CsKCl2 (No. 123) | DFT-HSE06 | calculated energy band gap: 6.63 eV
WSeBr4 (No. 8) | DFT-HSE06 | calculated energy band gap: 1.23 eV
KAsBr6 (R-3) | DFT-HSE06 | calculated energy band gap: 0.87 eV
Sr2In5Al (No. 123) | DFT-PBEsol | calculated energy band gap: 0.00 eV
zinc blende AlAs (No. 216) | GW (G0W0 from r²SCAN) | calculated energy band gap: 2.51 eV; vs measured: band gap = 2.2 eV (zinc blende, 300 K)
sulvanite (Cu3VS4) | DD-r²SCANH with spin-orbit coupling | calculated energy band gap: 2.12 eV; vs measured: band gap = 1.55 eV (powder, optical spectroscopy)
NaZnP (No. 194) | r²SCAN+rVV10 | calculated energy band gap: 1.69 eV
NbHSe2 (No. 160) | DFT-HSE06 | calculated energy band gap: 1.96 eV
Si2B3ON5 (No. 8) | GW (G0W0 from r²SCAN) | calculated energy band gap: 6.62 eV
Cs2GeSbAs (No. 46) | DFT-HSE06 | calculated energy band gap: 1.27 eV
CuIn5Se8 (No. 81) | DFT-HSE06 | calculated energy band gap: 1.04 eV; vs measured: CuIn5Se8 (phase not stated): optical gap = 1.32 eV (ordered vacancy compound)
GaSbO4 (No. 113) | DFT-HSE06 | calculated energy band gap: 3.02 eV
TiSi (No. 198) | DFT-PBE | calculated energy band gap: 0.00 eV; vs measured: TiSi (Pnma): band gap = 0 eV (metallic, no gap)
In2Sb(PO4)3 (No. 173) | DFT-HSE06 | calculated energy band gap: 5.20 eV
K2Au3In (No. 51) | DFT-r2SCAN | calculated energy band gap: 0.00 eV
SrLuCuTe3 (No. 63) | DD-r²SCANH with spin-orbit coupling | calculated energy band gap: 1.27 eV